Simulation summary

## trigonal SbBN<sub>2</sub> (space group P-3m1)
HSE06 results
calculated smallest direct gap: 2.795 eV

## tetragonal Mo<sub>4</sub>FeCoB<sub>4</sub> (space group P4/m)
revPBE results
net moment: 0.2 μB per atom

## BaMo6S8 (space group R-3), +1.6% biaxial strain in the (0001) plane, other dimensions held
PET-OMat-S (machine-learned potential) results
energy relative to the unstrained cell: 3.077 meV/atom
mean in-plane stress, positive in tension: 1.464 GPa

## rhombohedral HfZrC<sub>2</sub> (space group R-3m), -1.5% biaxial strain in the (0001) plane, other dimensions held
PBEsol results
density of states within about 0.2 eV of the Fermi level: 0.146 states/eV per atom
energy relative to the unstrained cell: 11.03 meV/atom
mean in-plane stress, positive in tension: -9.606 GPa

## rhombohedral Lu<sub>4</sub>Ti<sub>3</sub>O<sub>12</sub> (space group R-3), at 4 GPa
PBEsol results
mean electron mass: 1.31 electron masses

## KNbO3 (space group Pm-3m)
WC results
energy of formation: -2.8 eV per atom
observed: KNbO3 (orthorhombic perovskite, Amm2): formation enthalpy -1336 kJ/mol (powder, 298 K, oxide melt solution calorimetry with thermochemical cycle)

## CdBe4SSe4 (space group Imm2)
PBE results
remark: doubtful
mean electron mass: 0.50 electron masses

## monoclinic SiGe (space group Cm)
PBEsol results
energy of formation: 0.0 eV per atom